1. Al₂In₃N₃As₂ [Cm, no. 8]: PET-OMat-S (machine-learned potential) formation energy from the elements -0.26 eV per atom
2. niobium copper telluride (Nb₄CuTe₈) [F4̄3m, no. 216]: LDA (remark: doubtful: it includes the strain energy of another functional's geometry) formation energy from the elements -0.35 eV per atom
3. Hg3PbTe4 [P-43m]: GGA-PBEsol formation energy from the elements -0.08 eV per atom
4. MgBH5 [C2/c]: RPA@r2SCAN formation energy from the elements -0.19 eV per atom
5. Zr2Au4Ag3 [C2/m]: r2SCAN+SOC (remark: doubtful: it includes the strain energy of another functional's geometry) formation energy from the elements -0.35 eV per atom
6. Zr₂Al₃ intermetallic [Cmcm, no. 63]: r²SCAN formation energy from the elements -0.52 eV per atom [experimental value: Zr2Al3 (Fdd2): formation enthalpy = -270 kJ/mol (Knudsen effusion)]
7. Sc₃Pd₂Al₄ intermetallic [P6̄, no. 174]: rMS-RPBEl formation energy from the elements -0.78 eV per atom
8. strontium chloride (SrCl₂) [P6₃/mmc, no. 194]: PET-OMAD-S+D3(BJ) (machine-learned potential) formation energy from the elements -2.57 eV per atom [experimental value: SrCl2 (Fm-3m): formation enthalpy = -833.85 kJ/mol (298.15 K)]
9. InWOI₄ [C2/m, no. 12]: rev-vdW-DF2 formation energy from the elements -0.90 eV per atom
10. Zn₆Se₅Te [P3̄m1, no. 164]: HSE (remark: doubtful: it includes the strain energy of another functional's geometry) formation energy from the elements -0.49 eV per atom
11. PtTiGeSi [P4mm]: RPA@r2SCAN formation energy from the elements -0.39 eV per atom
12. lead magnesium selenide (Pb₅MgSe₆) [C2/m, no. 12]: PET-OMat-S (machine-learned potential) formation energy from the elements -0.65 eV per atom
13. Hf₅C₃P₂ [R3̄m, no. 166]: HSE formation energy from the elements -1.21 eV per atom
14. silver tin antimonide (Ag₅SnSb) [P4/mmm, no. 123]: GGA-PBEsol formation energy from the elements 0.05 eV per atom
15. Zn₂SiS₄ [I4̄2d, no. 122]: r²SCAN formation energy from the elements -0.79 eV per atom
16. indium gallium oxide (InGaO₃) [C2/c, no. 15]: SevenNet-l3i5 (machine-learned potential) formation energy from the elements -1.72 eV per atom
17. BeCd3Zn6S10 [Pm]: r²SCAN formation energy from the elements -0.91 eV per atom
18. SnSc₂GeO₅ [P3m1, no. 156]: r2SCAN+rVV10 formation energy from the elements -2.35 eV per atom
19. Ti2NbMo5 [P4/mmm]: r²SCAN formation energy from the elements -0.09 eV per atom
20. niobium gallium carbide (Nb₄GaC₃) [P6₃/mmc, no. 194]: r²SCAN formation energy from the elements -0.71 eV per atom
21. ordered Mg₀.₂₅Cd₀.₇₅S₀.₇₅Te₀.₂₅ [P3m1, no. 156]: GGA-PBEsol formation energy from the elements -0.71 eV per atom
22. Au₂AgCo₂Zn₂ intermetallic [C2/m, no. 12]: PET-OMat-S (machine-learned potential) formation energy from the elements 0.01 eV per atom
23. C₃₄H₅₄Te₂ [P1̄, no. 2]: LDA (remark: doubtful: it includes the strain energy of another functional's geometry) formation energy from the elements -0.19 eV per atom
24. Ni₅Cu₃ intermetallic [Cmmm, no. 65]: MS-B86bl (remark: doubtful: it includes the strain energy of another functional's geometry) formation energy from the elements 0.06 eV per atom